Simulation summary

LaCe2In2 (Imm2)
functional: PBEsol
mean atomic volume: 28.6 A^3/atom

Pb3Sn2S3TeSe (Cm)
functional: PET-MAD-S 1.6 (machine-learned potential)
mean atomic volume: 28.3 A^3/atom

Sr2BaBN3 (P4/mmm)
functional: WC
mean atomic volume: 18.7 A^3/atom

Rb3BAs2 (C2/c)
functional: PBEsol
mean atomic volume: 33.6 A^3/atom
measured: volume = 34.62 Å³/atom (diffraction)

AuCuS4 (P2/c)
functional: HSE06
mean atomic volume: 19.2 A^3/atom

MgZn2O3 (C2221)
functional: r2SCAN
mean atomic volume: 11.8 A^3/atom

La2YScO6 (R3)
functional: HSE06
mean atomic volume: 15.1 A^3/atom

Y4CSn2 (I4/mmm)
functional: r2SCAN
mean atomic volume: 26.1 A^3/atom

Ag4TiSiTe6 (Cm)
functional: PBEsol
mean atomic volume: 29.7 A^3/atom

HgZn2Se3 (Cc)
functional: PBEsol
mean atomic volume: 24.3 A^3/atom

Pd2InAl (P4/mmm)
functional: r2SCAN
mean atomic volume: 15.8 A^3/atom

BaPd2InGe (P4/nmm)
functional: r2SCAN
mean atomic volume: 22.6 A^3/atom

CuWO4 (P21/c)
functional: MACE-MPA-0 (machine-learned potential)
remark: not the ground state
mean atomic volume: 11.5 A^3/atom
measured: CuWO4 (P-1): volume = 11.10 Å³/atom (diffraction)

Al4GaB5P8As2 (Cm)
functional: MACE-MPA-0 (machine-learned potential)
mean atomic volume: 16.4 A^3/atom

Ba4SnGe3O12 (P1)
functional: PBEsol
mean atomic volume: 17.0 A^3/atom

Nb12TaMo3 (Amm2)
functional: SG4
mean atomic volume: 17.0 A^3/atom

Ta2Cr2MoFe (C2/m)
functional: SevenNet-0 (machine-learned potential)
mean atomic volume: 14.5 A^3/atom

Ag6P2Te7S (Pm)
functional: PET-OMat-S (machine-learned potential)
mean atomic volume: 29.9 A^3/atom

BaGe2 (P6/mmm)
functional: MACE-MPA-0 (machine-learned potential)
mean atomic volume: 29.5 A^3/atom
measured: BaGe2 (I41/amd): volume = 27.76 Å³/atom (diffraction)

cubic BaTiO3 (Pm-3m)
functional: HISS
mean atomic volume: 12.4 A^3/atom
measured: volume = 12.89 Å³/atom (diffraction)

Y2Au2Bi (P4/mbm)
functional: r2SCAN+D3(BJ)
mean atomic volume: 24.0 A^3/atom

In2Al2P3As (P3m1)
functional: PBEsol
mean atomic volume: 23.4 A^3/atom

TlHF2 (I4/mcm)
functional: r2SCAN
mean atomic volume: 15.3 A^3/atom

Ba3MgAg2 (P4/mmm)
functional: SevenNet-l3i5 (machine-learned potential)
mean atomic volume: 38.4 A^3/atom

CuSn4 (Ccce)
functional: SOGGA
mean atomic volume: 22.9 A^3/atom

ThCrS3 (Pnma)
functional: PBEsol
remark: not the ground state
mean atomic volume: 18.4 A^3/atom

ScAu2Zn (Fm-3m)
functional: PBEsol
mean atomic volume: 17.0 A^3/atom

SrAu2Zn2 (I4/mmm)
functional: PBEsol
mean atomic volume: 20.8 A^3/atom

BaSrO2 (P-6m2)
functional: rigid-ion Morse (force field)
mean atomic volume: 18.9 A^3/atom

Ga4Al2N3P3 (R3)
functional: SevenNet-l3i5 (machine-learned potential)
mean atomic volume: 15.6 A^3/atom

Hf2Ti2NiPd (Pmn21)
functional: r2SCAN+rVV10
mean atomic volume: 17.2 A^3/atom

Mg4SeTe3 (R3m)
functional: HSE06
mean atomic volume: 31.7 A^3/atom